rVV10 gives CuAlTe2 (space group Pm) a calculated band gap of 0.5 eV. Experiment gives CuAlTe2 (I-42d) a band gap of 2.06 eV.
r²SCAN gives monoclinic MgCd3Hf4Pt6 intermetallic (space group #6) a ρ_calc of 14.04 g/cm^3, an average nearest-neighbor distance of 2.723 Å, a lattice constant a of 7.830 Å, a unit-cell parameter b of 4.560 Å, a c-axis length of 7.898 Å and a conventional-cell β of 109.6 deg.
HSE06 gives a slab model of the (10-11) surface of chromium palladium carbide Cr2Pd2C (about 7 Å thick (on the ordered crystal's own axes), with Ti for the outermost Cr) a vacuum work function of 3.8 eV.
HISS gives a (0 0 1)-oriented surface of monoclinic lanthanum aluminum germanide La8Al2Ge (space group #12) (20.1 Å film) a density of states N(E) averaged over approximately E_F ± 0.2 eV of 0.678 states/eV per atom.
r2SCAN+rVV10 predicts that PtTe (space group R-3m) has a density of states N(E) averaged over approximately E_F ± 0.4 eV of 0.440 states/eV per atom.
rVV10 predicts that a neutral Se vacancy (site 1 of 3) in HfZrSe3Te (space group P-3m1) (36-atom cell, from the pure elements) has an energy of formation of 3.5 eV.
r²SCAN predicts that a neutral La vacancy in tetragonal lanthanum nickel aluminum phosphide La2Ni4AlP3 (space group #115) (30-atom cell) has an average outward displacement of the defect's nearest neighbors of -0.051 Å and a greatest distance moved by any host atom of 0.201 Å.
HSE06 gives orthorhombic TaLuN2O (space group #69) a V/N of 12 Å3/atom.
HSE06 predicts that a (1 1 0)-oriented surface of rock-salt SrS (space group #225) (8.4 Å film) has a VBM depth below vacuum of 4.8 eV.
r2SCAN+rVV10 gives a neutral In vacancy (site 1 of 2) in trigonal scandium indium gallium nitride ScIn4GaN6 (space group #143) (36-atom cell, from the pure elements) an energy of formation of 6.6 eV.
r²SCAN gives a Co dopant on a Cu site (site 2 of 3) in tetragonal Pd4NiCu3 intermetallic (space group #123) (1 in 12) (remark: doubtful) a substitution energy of 0.2 eV.
PET-MAD-S 1.6+D3(BJ) (machine-learned potential) gives a nanosheet of triclinic barium vanadium fluoride BaV2F12 (space group #1) (1 layer) an energy of cleavage of 0.2 J/m².